Computed values

orthorhombic PAsO$_{4}$ (Pnma), freestanding sheet, 1-layer slab by PBE+D3(BJ) -> IP 8.69 eV
CaMgF4 (Cmmm), (010) surface, 7.1 Å film by LAK -> IP 9.04 eV
Mg2Si (Fm-3m), (111) surface, 11.0 Å film by HSE06@PBE -> IP 3.56 eV
tetragonal LiMnPO$_{4}$ (I$\bar{4}$), (100) face, d$_{slab}$ = 9.7 Å by DFT (LDA) -> IP 5.72 eV
trigonal Sn$_{2}$GeSeTe$_{2}$ (P3m1), (11$\bar{2}$0) face, d$_{slab}$ = 4.3 Å by DFT-PBEsol -> IP 4.67 eV
TiO$_{2}$-II (Pbcn), (001) face, d$_{slab}$ = 4.9 Å by DFT-PBE -> IP 6.99 eV; vs observed: TiO2 (P42/mnm): ionisation energy = 7.57 eV (single crystal, (001) face, UPS work function plus XPS valence-band edge)
monoclinic ScAl$_{5}$N$_{6}$ (C2/m), (010) face, d$_{slab}$ = 13.2 Å by LAK -> IP 4.85 eV
TiGeO4 (Cmmm), (010) surface, 6.5 Å film by DFT-PBE -> IP 7.83 eV
trigonal ordered Sn$_{0.25}$Si$_{0.25}$Ge$_{0.5}$ (P3m1), (11$\bar{2}$0) face, 6.2 Å thick hydrogen-passivated film by rev-vdW-DF2 -> IP 5.19 eV
rhombohedral ordered In$_{0.5}$Ga$_{0.5}$Se$_{0.5}$Te$_{0.5}$ (R3m), freestanding sheet, 1-layer slab by PBE+D3(BJ) (remark: doubtful) -> IP 4.88 eV
MgCdTe2 (P3m1), (11-20) surface, 6.8 Å film by DFT-PBE -> IP 5.56 eV
Sb$_{2}$Se$_{2}$Te, freestanding sheet by DFT-PBE -> IP 5.52 eV
Zn2SSe (Cm), (010) surface, 5.8 Å film by DFT-PBEsol -> IP 5.82 eV
AsBrSn2 (Pmn2_1), 2D sheet, 2 layers by DFT (LDA) -> IP 5.34 eV
Si, (111) face, 9.4 Å thick hydrogen-passivated film by WC -> IP 4.70 eV
monoclinic SnGe$_{2}$STe$_{2}$ (Cm), (010) face, d$_{slab}$ = 8.4 Å by DFT-r2SCAN -> IP 4.83 eV